| Compound | Symmetry | System | Theory | Result | measured |
|---|---|---|---|---|---|
| Cu2Sb-type manganese aluminum germanide | No. 129 | - | DFT-PBE | density of states within about 0.2 eV of the Fermi level 0.513 states/eV per atom; spin polarisation near the Fermi level -46.39 %; largest spin moment on one atom 1.784 μB | ordered moment 1.4 μB (powder, for Mn, neutron diffraction) |
| 4H-germanium | No. 194 | (10-10)-oriented surface, d_slab = 6.9 Å, hydrogen termination | DFT (r2SCAN) | distance between the film's outermost nuclei other than H 5.648 Å; shortest distance between two atoms other than H 2.437 Å | - |